{"formula": "orthorhombic C2N2O2Se", "sg": "Pnma", "case": "pressurized to 1 GPa", "xc": "rVV10", "mean atomic volume [Å³ per atom]": 14.5}
{"formula": "triclinic C4Cl4S3", "sg": "P-1", "case": "pressurized to 3 GPa", "xc": "rVV10", "mean atomic volume [Å³ per atom]": 17.8, "experimental value": "C4Cl4S3 (P-1) at ambient pressure: volume 21.18 Å³/atom (180 K, diffraction)"}
{"formula": "tetragonal NdCuSn3", "sg": "I4mm", "xc": "rMS-RPBEl", "remark": "not the ground state", "mean atomic volume [Å³ per atom]": 24.9}
{"formula": "tetragonal AlB4N5", "sg": "I-4", "xc": "DFT-r2SCAN", "mean atomic volume [Å³ per atom]": 6.7}
{"formula": "tetragonal MgCuAs", "sg": "I41md", "xc": "DFT-r2SCAN", "mean atomic volume [Å³ per atom]": 17.7, "experimental value": "MgCuAs (P4/nmm): volume 16.31 Å³/atom (diffraction)"}
{"formula": "TiNb4", "sg": "I4/m", "case": "at 1.5 GPa", "xc": "PET-OMat-S (machine-learned potential)", "mean atomic volume [Å³ per atom]": 17.9}
{"formula": "tetragonal CrNi8", "sg": "I4/mmm", "xc": "GAM", "mean atomic volume [Å³ per atom]": 11.3}
{"formula": "tetragonal V3Mo4", "sg": "I4/mmm", "case": "(110)-plane biaxial strain: +0.75%", "xc": "DFT-r2SCAN", "mean atomic volume [Å³ per atom]": 14.6}
{"formula": "CoNi3Se2S2", "sg": "Cmm2", "xc": "DFT-PBEsol", "mean atomic volume [Å³ per atom]": 16.7}
{"formula": "rhombohedral Zn2Hg2STe3", "sg": "R3m", "xc": "DFT-r2SCAN", "mean atomic volume [Å³ per atom]": 29.5}
{"formula": "monoclinic Ge6Se5Te", "sg": "C2/m", "case": "ε_[010] = -0.5%, uniaxial", "xc": "DFT-r2SCAN", "mean atomic volume [Å³ per atom]": 23.6}
{"formula": "orthorhombic Fe6Pt5Ni", "sg": "Immm", "xc": "EAM (force field)", "mean atomic volume [Å³ per atom]": 12.5}
{"formula": "hexagonal CdSc2HfO6", "sg": "P-6m2", "xc": "DFT-PBEsol", "mean atomic volume [Å³ per atom]": 13.2}
{"formula": "hexagonal HoFe3Cu2", "sg": "P6/mmm", "xc": "PET-OMat-S (machine-learned potential)", "mean atomic volume [Å³ per atom]": 14.4}
{"formula": "monoclinic SbNbO4", "sg": "C2/c", "xc": "SevenNet-0+D3(BJ) (machine-learned potential)", "mean atomic volume [Å³ per atom]": 13.0, "experimental value": "SbNbO4 (Pna21): volume 13.47 Å³/atom (diffraction)"}
{"formula": "orthorhombic Co7Ag", "sg": "Fmm2", "xc": "PET-OMat-S (machine-learned potential)", "mean atomic volume [Å³ per atom]": 11.7}